{"compound": "Cd5Se3Te2", "space_group": "Imm2", "system": "+1.6% biaxial strain in the (010) plane", "measured": "CdSe0.6Te0.4 (hexagonal, P63mc): band gap = 1.55 eV (film, optical absorption)", "method": "r²SCAN", "calculated band-gap energy [eV]": 0.90}
{"compound": "SnPb6S7", "space_group": "R-3m", "method": "PET-MAD-S 1.6 (machine-learned potential)", "ΔHf [eV/atom]": -0.67}
{"compound": "NbCo", "space_group": "Pmma", "method": "HSE", "density of states within about 0.4 eV of the Fermi energy [states/eV per atom]": 0.665, "frequency of the highest optical mode at Γ in the computed cell [cm^-1]": 232.1}
{"compound": "Al3Ga2O8", "space_group": "C2/m", "method": "HSE", "θD^el [K]": 672.9}
{"compound": "PbSn2Si5", "space_group": "P-42m", "method": "PET-MAD-S 1.6 (machine-learned potential)", "average volume per atom [Å³ per atom]": 26.0}
{"compound": "KInSiGeO6", "space_group": "C2", "method": "r²SCAN", "total (electronic + ionic) dielectric constant": 7.4}
{"compound": "SnAg2GeBr6", "space_group": "R3", "system": "under uniaxial strain of -1.5% in the [0001] direction", "method": "r²SCAN", "average volume per atom [Å³ per atom]": 32.2}
{"compound": "In4NiPd2", "space_group": "R-3m", "method": "GGA-PBEsol", "B0 [GPa]": 94}
{"compound": "Sr2YLaIr", "space_group": "P4/mmm", "method": "BLYP", "ΔHf [eV/atom]": -0.17}
{"compound": "Mn2AlGe", "space_group": "I4mm", "system": "+2% uniaxial strain along [110]", "method": "GGA-PBEsol", "remark": "doubtful: the average over energy may be far from the value at the Fermi level itself, and can even change the other way", "density of states within about 0.2 eV of the Fermi energy [states/eV per atom]": 0.646}
{"compound": "Cu2Rh", "space_group": "C2/m", "method": "PET-OMat-S (machine-learned potential)", "B0 [GPa]": 169}
{"compound": "ZnScLa2", "space_group": "P4mm", "method": "N12", "density of states within about 0.2 eV of the Fermi energy [states/eV per atom]": 1.414, "mean Fermi velocity ⟨vF⟩ [10⁵ m/s]": 2.388, "direction-averaged ωp [eV]": 3.535, "Drude plasma frequency for light polarized in the basal plane [eV]": 3.785, "c-axis Drude plasma frequency [eV]": 2.974, "orientationally averaged ρλ figure of merit [10⁻¹⁶ Ω m²]": 12.59}
{"compound": "In2Y6O", "space_group": "Fm-3m", "method": "r²SCAN", "remark": "without LO-TO splitting", "highest-frequency Γ mode without LO–TO splitting [cm^-1]": 332}
{"compound": "TaK3SeTe3", "space_group": "R3m", "system": "under uniaxial strain of +0.8% in the [1-100] direction", "method": "GGA-PBEsol", "calculated minimum direct band gap [eV]": 1.260}
{"compound": "GaSrNaF6", "space_group": "P312", "method": "SCAN", "remark": "doubtful: it includes the strain energy of another functional's geometry", "ΔHf [eV/atom]": -3.36}
{"compound": "Sn2Si3", "space_group": "R3m", "method": "r²SCAN", "unit-cell edge length a [Å]": 4.174, "c-axis lattice parameter [Å]": 51.14, "mass per unit volume [g/cm³]": 4.154, "average nearest-neighbor distance [Å]": 2.476, "average distance from Si to its 4 nearest neighbors [Å]": 2.522}
{"compound": "AlMoO4", "space_group": "Cmmm", "method": "HSE", "lowest ω_opt(Γ) (< 0 if imaginary) [cm^-1]": 158.9}
{"compound": "GaAlZn3CdNa2Te8", "space_group": "P1", "method": "GGA-PBEsol", "ΔHf [eV/atom]": -0.45}
{"compound": "LaLiS2", "space_group": "R-3m", "method": "PBE0-1/3", "calculated band-gap energy [eV]": 4.26}
{"compound": "Hf2ZrTa3Ti6", "space_group": "Cmmm", "system": "on the lattice of Hf2ZrTa3Mn6", "method": "PET-OMat-S (machine-learned potential)", "lowest ω_opt(Γ) (< 0 if imaginary) [cm^-1]": 63.51}
{"compound": "Nb2Ti6CN", "space_group": "Fm-3m", "method": "HSE", "density of states within about 0.4 eV of the Fermi energy [states/eV per atom]": 0.563, "polycrystalline shear modulus in the Voigt-Reuss-Hill approximation [GPa]": 92.06, "Young's modulus (Voigt–Reuss–Hill average) [GPa]": 236.5, "frequency of the highest optical mode at Γ in the computed cell [cm^-1]": 618.0, "alloy formation enthalpy from the Pm-3m parent compounds Ti3NbN and Ti3NbC [meV atom⁻¹]": -10.66, "polycrystalline Poisson's ratio ν (Hill average)": 0.285}
{"compound": "CuCdLa2", "space_group": "P4/mmm", "method": "GGA-PBEsol", "ΔHf [eV/atom]": -0.19}
{"compound": "Al2Co2Si", "space_group": "P-3m1", "system": "under uniaxial strain of -2% in the [0001] direction", "method": "HSE", "calculated band-gap energy [eV]": 0.00}
{"compound": "ZrHf2S4Se2", "space_group": "P3m1", "method": "rVV10", "effective mass of electrons [m_e]": 0.59}
{"compound": "Cu3LiO2", "space_group": "P2", "method": "GGA-PBEsol", "B0 [GPa]": 90}
{"compound": "AlGa2B2Sb5", "space_group": "R3m", "method": "r²SCAN+rVV10+SOC", "ΔHf [eV/atom]": 0.16}
{"compound": "CdZnMg4O6", "space_group": "C2/m", "method": "OFR2", "effective mass of electrons [m_e]": 0.29}
{"compound": "RbCsTeF6", "space_group": "P3", "method": "LDA", "remark": "doubtful", "hole effective mass (harmonic mean over directions) [m_e]": 3.268}
{"compound": "CaZnAsCl", "space_group": "R-3m", "method": "r²SCAN+D3(BJ)", "ΔHf [eV/atom]": -1.54}
{"compound": "Cd3ZnMg2Se4Te2", "space_group": "Cm", "method": "GW (G₀W₀@PBEsol)", "calculated band-gap energy [eV]": 1.56}
{"compound": "Pt2MoW", "space_group": "P4/mmm", "method": "r²SCAN", "remark": "without LO-TO splitting", "highest-frequency Γ mode without LO–TO splitting [cm^-1]": 220}
{"compound": "CuW", "space_group": "P6_3/mmc", "method": "GGA-PBEsol", "average volume per atom [Å³ per atom]": 14.8}